compound	symmetry	system	theory	remark	result
Al₂Cu₃Sc	Cmmm	-	r²SCAN	-	ρ 5.44 g/cm³; signed distance to the hull of all other phases (positive above) 23 meV per atom; cohesive energy (E_coh) 4.20 eV per atom; N(EF) 0.38 per eV per atom
CaAs2O6	P63/mcm	pH: 7	a Pourbaix diagram (r2SCAN, with tabulated energies of ions and oxides)	-	Pourbaix decomposition energy at pH 7 and 1.23 V 0.08 eV per atom; dissolved plus gaseous atom fraction on an O- and H-free basis (pH = 7, E = 1.23 V) 100 %; volume of oxygen-bearing solid decomposition products relative to the original volume at 1.23 V and pH 7 0.0
Cd₁₆S₁₅	I4̄3m	-	r2SCAN+rVV10	-	ΔEf -0.72 eV per atom
NiCuO₂	C2/m	-	r²SCAN	-	volume per atom 9.5 Å^3/atom
Ru₅Sc₃Si	R3̄m	-	r²SCAN	the magnetic order is undecided	magnetic moment 0.19 μB per atom
Cu₂GeSe₂S	Imm2	-	r²SCAN	-	ΔEf -0.31 eV per atom
GaTlTe₂	I4̄2d	-	r2SCAN+rVV10	-	ρ 6.57 g/cm³; signed distance to the hull of all other phases (positive above) 86 meV per atom; cohesive energy (E_coh) 2.96 eV per atom
Cu₅Sb₄Te₅	Imm2	-	r²SCAN	-	ΔEf -0.09 eV per atom
Co₆Fe₄MnSi	Immm	-	r²SCAN	-	volume per atom 11.3 Å^3/atom
Sn4Se7	R-3	-	r2SCAN+rVV10	-	ΔEf -0.42 eV per atom
Hf₂Sc₃N₅	I4/mmm	-	r²SCAN	-	ΔEf -2.14 eV per atom
PtIr₃P₂	I4₁md	-	r²SCAN	-	ΔEf -0.46 eV per atom